DFT results

Ga3AlTeSe3 (P3m1), at 4 GPa by r2SCANh => calculated band gap 1.18 eV
Ni6TiHf4Mg (Imm2, No. 44), under biaxial strain of +0.5% in the (001) plane by DFT-r2SCAN => longest distance from Ni to its first shell of neighbours 3.245 Å, strain normal to the (001) plane -0.565 %
Sn3Te (I-4) by DFT-PBEsol => density of states within about 0.4 eV of the Fermi level 0.543 states/eV per atom
RbZn2Cl5 (C2) by DFT-HSE06 => volume 30.4 Å³ per atom
Pt7Ta (C2/m, No. 12) by r2SCAN-L => density of states within about 0.2 eV of the Fermi level 0.729 states/eV per atom
ordered MoTe1.25S0.75 (Cm, No. 8) by DFT-HSE06 (remark: doubtful) => electron effective mass 0.61 electron masses
ScSiTe3 (R-3, No. 148) by SevenNet-0+D3(BJ) (machine-learned potential) => elastic constant C44 7.24 GPa, Poisson's ratio (Hill average) 0.337
Cu5Pt7 (P3m1) by DFT-PBEsol => density of states within about 0.4 eV of the Fermi level 0.806 states/eV per atom
RuK2F6 (P-3m1, No. 164) by DFT-HSE06 => magnetic moment 0.22 μB per atom
Cd11Mn3 (C2/m, No. 12) by DFT (LDA) => density of states within about 0.4 eV of the Fermi level 0.646 states/eV per atom, spin polarisation near the Fermi level -54.62 %, largest spin moment on one atom 3.524 μB
Ba3ZnP2O (P4/mmm) by ωB97X => calculated band gap 5.67 eV
LuTeF (P-1, No. 2), constrained to the InTeF lattice by PBEsol+D3 => calculated band gap 1.81 eV
InCuNi2 (P4/mmm, No. 123) by MACE-MPA-0 (machine-learned potential) => formation energy -0.06 eV per atom
discandium trisulfide (Fddd, No. 70), under biaxial strain of -1.2% in the (001) plane by DFT-r2SCAN => volume 21.0 Å³ per atom
Hg5PbS3Se3 (P3m1) by PET-OMat-S (machine-learned potential) => volume 30.2 Å³ per atom
CuFe4Hf5 (P4/mmm, No. 123) by optB88-vdW => density of states within about 0.2 eV of the Fermi level 0.481 states/eV per atom
Pt2Si3 (P63/mmc), at 8 GPa by M06-SX => density of states within about 0.2 eV of the Fermi level 0.184 states/eV per atom
Pb2CaO5 (C2/c, No. 15) by BLYP (remark: doubtful) => hole mass (harmonic mean over directions) 1.503 m_e
VHf2Si2 (P4/mbm, No. 127) by OFR2 => formation energy -0.73 eV per atom
barium indium oxide (Ima2, No. 46), uniaxial [010] strain of -2% by r2SCAN+D3(BJ) => calculated band gap 1.35 eV; vs measured: Ba2In2O5 (Ima2): optical gap = 2.94 eV (at an unstated temperature, by diffuse reflectance spectroscopy, on a polycrystal)
Ir2UGe2 (I4/mmm, No. 139) by DFT-r2SCAN (remark: not the ground state) => density of states within about 0.2 eV of the Fermi level 0.587 states/eV per atom, spin polarisation near the Fermi level 39.70 %, largest spin moment on one atom 2.454 μB
AuAgCo4Y6 (I4/mmm, No. 139) by DFT-HSE06 (remark: doubtful) => formation energy -0.46 eV per atom
CrPt5 (P4/mmm) by DFT-PBEsol => magnetic moment 0.08 μB per atom
GeTe2 (P41212) by GW (G0W0 from HSE06) => calculated smallest direct gap 1.890 eV